GW (G₀W₀@PBE) run on GeSiO4 [I41md] finished: theoretical band gap = 5.69 eV
r2SCAN+SOC run on Ru3Al2B2 [Cmmm] finished: volume = 11.1 Å³ per atom
SevenNet-0 (machine-learned potential) run on NaRuO3 [P21/m] finished: volume = 12.6 Å³ per atom
PET-OMat-S (machine-learned potential) run on PdCo6 [C2/m] finished: bulk modulus = 170 GPa
WC run on CoCuAl [I4mm], +0.75% uniaxial strain parallel to [100] finished: theoretical band gap = 0.00 eV
LAK run on YNiIn [C2/m] finished: density of states within about 0.2 eV of the Fermi level = 0.586 states/eV per atom
DFT (r2SCAN) run on In2Al4P3As3 [P3m1] finished: formation energy = -0.56 eV per atom
GW (G₀W₀@r2SCAN) run on BaAl2TiO6 [P4/mmm], in the BaAl2HfO6 lattice finished: theoretical band gap = 1.18 eV
hybrid DFT (HSE06) run on rock salt YN, +0.8% (110) biaxial strain finished: volume = 14.7 Å³ per atom [lab value: unstrained YN (Fm-3m): volume 14.65 Å³/atom (diffraction)]
r2SCAN+D3(BJ) run on C18H10Cl2N2O4 [P21/c] finished: volume = 10.0 Å³ per atom [lab value: volume 10.73 Å³/atom (305 K, diffraction)]
DFT-PBEsol run on Ti2MnCdC [P4/mmm] finished: formation energy = -0.34 eV per atom
DFT (r2SCAN) run on Y6As2Sb3Bi [C2/m] finished: density of states within about 0.4 eV of the Fermi level = 0.114 states/eV per atom
PET-OMat-S (machine-learned potential) run on Cu5Co7 [P3m1] finished: formation energy = 0.08 eV per atom
AM05 run on Nb4GaC2P [P-6m2], at 1.5 gigapascals finished: density of states within about 0.2 eV of the Fermi level = 0.371 states/eV per atom
DFT-PBEsol run on CuS [F-43m] finished: density of states within about 0.2 eV of the Fermi level = 0.788 states/eV per atom, mean Fermi velocity = 5.119 10⁵ m/s, energy relative to the C2/m structure = -64.95 meV/atom
TASK run on tetragonal PbTiO3 [P4mm], +1.5% shear strain between [110] and [001] finished: hole mass (harmonic mean over directions) = 0.627 m_e
EAM (force field) run on CoPt5 [P4/mmm] finished: bulk modulus = 269 GPa
DFT-PBEsol run on Ti6CuTe2 [P-62m] finished: formation energy = -0.41 eV per atom
PET-OMat-S (machine-learned potential) run on Mn2CrGaO6 [R3] finished: elastic constant C44 = 72.62 GPa, Poisson's ratio (Hill average) = 0.301, longitudinal speed of sound in a polycrystal = 7.246 km/s, transverse speed of sound in a polycrystal = 3.868 km/s, elastic Debye temperature = 587.5 K
DFT (LDA) run on TlNbOBr4 [C2], +1.6% biaxial (010) strain at constant perpendicular cell length finished: theoretical smallest direct gap = 1.363 eV
DFT (LDA) run on Sc3Co2Al4 [P-6], spins alternating (0001) planes finished: net magnetic moment = 0.05 μB per atom
B3LYP run on SiF4 [C2/c] finished: theoretical smallest direct gap = 10.43 eV
DFT-PBEsol run on Na2PbBr4 [C2/m] finished: volume = 31.0 Å³ per atom
GFN1-xTB (tight binding) run on Ru9Pt [P-6m2] finished: volume = 14.6 Å³ per atom
hybrid DFT (HSE06) run on Pt6GaSn [Fm-3m], at 12 GPa finished: density of states within about 0.2 eV of the Fermi level = 0.339 states/eV per atom
DFT (LDA) run on AgCu2SbSe4 [I-42m] finished: formation energy = -0.11 eV per atom
DFT-PBEsol run on Na2O [Fd-3m] finished: volume = 40.9 Å³ per atom [lab value: Na2O (Fm-3m): volume 14.25 Å³/atom (diffraction)]
AM05 run on La3Cr2N6 [I4/mmm], spin-unpolarized finished: theoretical band gap = 0.00 eV
HSE12s run on MgSc2Ir [P4/mmm], +1% (110) biaxial strain finished: theoretical band gap = 0.00 eV
r2SCAN+D3(BJ)-ATM run on Sr4ZnCdSi4O2S12 [P-4], +2% uniaxial strain parallel to [100] finished: mean electron effective mass = 0.40 electron masses
r2SCAN+SOC run on InCu2SnBi [C2/m] finished: density of states within about 0.2 eV of the Fermi level = 0.355 states/eV per atom
r2SCAN+D3(BJ) run on SnSe2 [R-3m] finished: theoretical band gap = 0.91 eV [lab value: SnSe2 (trigonal, P-3m1): band gap 0.97 eV (indirect)]